Simulation summary

[PW91] YMn6Sn6 (P6/mmm), uniaxially strained by +2.4% along [0001], zero transverse strain: density of states within about 0.4 eV of the Fermi level = 0.622 states/eV per atom, spin polarisation near the Fermi level = -19.39 %, largest spin moment on one atom = 2.408 μB [observed: unstrained YMn6Sn6 (P6/mmm): ordered moment 2.26 μB (single crystal, for Mn, 3 K, saturation magnetization per Mn)]
[PBE+U] Ag3Cr2NiO6 (C2/m): largest spin moment on one atom = 2.930 μB
[rVV10] Tl8WSSe6 (P3m1): volume = 31.1 Å³ per atom
[GLLB-SC] ZrHf3O8 (C2/m), at p = 6 GPa: calculated smallest direct gap = 7.030 eV
[SevenNet-0 (machine-learned potential)] Ba2Hf2O5S (I4/mmm): lowest optical phonon at the zone centre (negative if imaginary) = -66.06 cm⁻¹
[PBE0@PBE] CsBrF6 (R-3): calculated smallest direct gap = 6.140 eV
[GW (G0W0@PBEsol)] O3-type NaCoO2: calculated smallest direct gap = 1.792 eV
[PET-OMat-S (machine-learned potential)] AlB2-type HfB2 (P6/mmm), +3% uniaxial strain along [0001] (remark: without LO-TO splitting): top optical phonon = 811 cm⁻¹
[PBEsol] hcp Cd (P63/mmc) (remark: without LO-TO splitting): top optical phonon = 95 cm⁻¹
[PBE+D3(BJ)] Na6ZnSn2 (C2/m): density of states within about 0.2 eV of the Fermi level = 0.104 states/eV per atom
[PET-OMat-S+D3(BJ) (machine-learned potential)] BiSbSe3 (Cm): bulk modulus = 37 GPa
[LDA] RuNi (P4/mmm), uniaxially strained by +3% along [100] (remark: without LO-TO splitting): top optical phonon = 247 cm⁻¹
[PBE] TiSiO4 (I-4): lattice constant a = 5.621 Å, lattice constant c = 7.951 Å, density = 1.850 g/cm³, mean distance to the nearest neighbour = 1.662 Å, shortest distance from Ti to its first shell of neighbours = 1.810 Å, longest distance from Ti to its first shell of neighbours = 1.810 Å
[HSE03] SnGe3Se4 (Pm): calculated band gap = 0.92 eV
[HSEsol] WTe2, free-standing 2D crystal, both in-plane lattice constants changed by +1%: calculated smallest direct gap = 1.521 eV
[PBE+D3(BJ)] WMoSe2Te2 (P3m1), uniaxially strained by -2.4% along [1-100]: lowest optical phonon at the zone centre (negative if imaginary) = 29.04 cm⁻¹